{"compound": "cubic antiperovskite Ca3SnO", "method": "B1WC", "volume [Å³/atom]": 22, "experiment": "volume 22.59 Å³/atom (diffraction)"}
{"compound": "GaPbIO6", "space_group": "P312", "system": "ε_biax = +1% in the (0001) plane", "method": "PBEsol", "lowest optical phonon at the zone centre (negative if imaginary) [cm⁻¹]": 79.02, "mean electronic relative permittivity": 4.756, "long-wavelength refractive index (mean over directions)": 2.181}
{"compound": "chalcopyrite CuBS2", "method": "PBEsol", "remark": "without LO-TO splitting", "highest zone-center phonon [cm-1]": 658}
{"compound": "RuAg", "space_group": "Pmma", "method": "PBEsol", "calculated band gap [eV]": 0.0}
{"compound": "KH4WNS4", "space_group": "I-4", "method": "GW (G₀W₀@r²SCAN)", "calculated band gap [eV]": 3.9}
{"compound": "PbSiN2", "space_group": "I-42d", "system": "cell parameters taken from CaSiN2", "method": "WC", "calculated band gap [eV]": 0.3}
{"compound": "C", "space_group": "R-3m", "system": "+2.4% uniaxial strain along [0001]", "method": "vdW-DF-C09", "remark": "doubtful: the k-mesh, or the interpolation on it, may be too coarse; without LO-TO splitting", "highest zone-center phonon [cm-1]": 1608, "experiment": "unstrained C (diamond, Fd-3m): highest zone-centre phonon 1332 cm⁻¹ (single crystal, Raman)"}
{"compound": "HfAuAl", "space_group": "P-6m2", "method": "v2-sregTM", "density of states within about 0.2 eV of the Fermi level [states/eV per atom]": 0.485, "mean Fermi velocity [10⁵ m/s]": 5.120}
{"compound": "β-strontium carbodiimide", "system": "4 GPa", "method": "PBEsol", "electron effective mass [m_e]": 0.57}
{"compound": "MnPd2Pb", "space_group": "Fm-3m", "method": "PBEsol+DMFT", "largest lasting moment of a d shell in the paramagnet [μB]": 4.030, "largest instantaneous moment of a d shell [μB]": 4.101}
{"compound": "Ta3Cr", "space_group": "P4/mmm", "system": "on the lattice of Ta3W", "method": "rSCAN", "remark": "doubtful: the cells may be in different spin or electronic states, so their differences needn't come from the stated change", "density of states within about 0.2 eV of the Fermi level [states/eV per atom]": 1.089, "mean Fermi velocity [10⁵ m/s]": 4.215}
{"compound": "NiCu3", "space_group": "Pm-3m", "system": "cell parameters taken from PtCu3", "method": "HSE06", "calculated band gap [eV]": 0.0, "experiment": "unstrained Cu0.75Ni0.25 (alloy, Fm-3m): band gap 0 eV (metallic, no gap)"}
{"compound": "BiAlTe3", "space_group": "P2_1/m", "method": "PBEsol", "volume [Å³/atom]": 31}
{"compound": "ZnRh2Pt", "space_group": "I4/mmm", "method": "OFR2", "remark": "doubtful: the average over energy may be far from the value at the Fermi level itself, and can even change the other way", "density of states within about 0.2 eV of the Fermi level [states/eV per atom]": 1.055}
{"compound": "Hf2Al", "space_group": "P6_3/mmc", "method": "rev-vdW-DF2", "remark": "without LO-TO splitting", "highest zone-center phonon [cm-1]": 298}
{"compound": "ilmenite-type lithium metaniobate", "space_group": "R-3", "system": "+2% (11-20) biaxial strain, out-of-plane dimension fixed", "method": "M06-SX", "calculated band gap [eV]": 6.2, "experiment": "unstrained LiNbO3 (R3c): optical gap 3.8 eV (single crystal, approximate, absorption edge at 330 nm)"}
{"compound": "KSnH", "space_group": "Ama2", "system": "-2% biaxial strain in the (001) plane", "method": "LDA", "energy relative to the unstrained cell [meV/atom]": 2.746, "mean in-plane stress, positive in tension [GPa]": -0.890}
{"compound": "ZnCdN4F4", "space_group": "C2/m", "method": "HSE06+D3(BJ)", "remark": "doubtful", "hole mass (harmonic mean over directions) [m_e]": 4.066}
{"compound": "A15 elemental iron", "system": "ε_biax = -1.2% in the (001) plane", "method": "r²SCAN", "density of states within about 0.2 eV of the Fermi level [states/eV per atom]": 0.748, "spin polarisation near the Fermi level [%]": -65.92, "largest spin moment on one atom [μB]": 2.803, "energy relative to the unstrained cell [meV/atom]": 4.334, "mean in-plane stress, positive in tension [GPa]": -5.113, "experiment": "unstrained Fe (γ, Fm-3m): ordered moment 0.7 μB (for Fe, neutron diffraction)"}
{"compound": "TaNbPt8", "space_group": "P4/m", "method": "r²SCAN", "volume [Å³/atom]": 16}
{"compound": "Zn2ScGa3O8", "space_group": "R-3m", "method": "HSE06", "lowest optical phonon at the zone centre (negative if imaginary) [cm⁻¹]": 126.3}
{"compound": "Rh2CuV", "space_group": "Fm-3m", "method": "r²SCAN", "density [g/cm³]": 10.26, "mean distance to the nearest neighbour [Å]": 2.563, "lattice constant a [Å]": 5.918, "mean distance from the V site to its 8 nearest neighbours [Å]": 2.563}
{"compound": "La4CSeS2", "space_group": "P2/m", "method": "HISS", "calculated band gap [eV]": 0.0}
{"compound": "AuAlSe2", "space_group": "C2/c", "method": "PET-OMat-S (machine-learned potential)", "shear modulus (Hill average) [GPa]": 25.65, "Young's modulus (Hill average) [GPa]": 66.82, "highest zone-centre vibration of the computed cell [cm⁻¹]": 354.3, "Poisson's ratio (Hill average)": 0.303, "longitudinal speed of sound in a polycrystal [km/s]": 3.618, "transverse speed of sound in a polycrystal [km/s]": 1.925}
{"compound": "TiNb3", "space_group": "Immm", "method": "HSE06", "lowest optical phonon at the zone centre (negative if imaginary) [cm⁻¹]": 117.8}
{"compound": "HfRh", "space_group": "P21/m", "method": "r²SCAN", "density of states within about 0.4 eV of the Fermi level [states/eV per atom]": 0.586, "highest zone-centre vibration of the computed cell [cm⁻¹]": 196.6}
{"compound": "MnMoN2", "space_group": "P6_3/mmc", "method": "r²SCAN", "remark": "not the ground state; without LO-TO splitting", "highest zone-center phonon [cm-1]": 686}
{"compound": "In2GaP2Sb", "space_group": "I-4m2", "system": "0.5 GPa", "method": "PET-OMat-S (machine-learned potential)", "mean lattice thermal conductivity at 300 K [W/(m K)]": 8.643, "lattice thermal conductivity across the c axis at 300 K [W/(m K)]": 10.29, "mean lattice thermal conductivity at 300 K with a single isotope of each element [W/(m K)]": 8.718}
{"compound": "MgSnF6 (magnesium hexafluorostannate)", "space_group": "P312", "method": "r²SCAN", "remark": "doubtful", "hole mass (harmonic mean over directions) [m_e]": 3.733}
{"compound": "CaY2SnO6", "space_group": "R3", "system": "ε_biax = +4.5% in the (10-10) plane", "method": "evGW0@r²SCAN", "calculated band gap [eV]": 5.4}
{"compound": "Pd2Ni", "space_group": "I4/mmm", "system": "+3% uniaxial strain along [001], other dimensions held", "method": "HSE06", "calculated band gap [eV]": 0.0}
{"compound": "ZrAuCl6", "space_group": "P-1", "system": "ε_biax = -3% in the (010) plane", "method": "optB88-vdW", "volume [Å³/atom]": 24}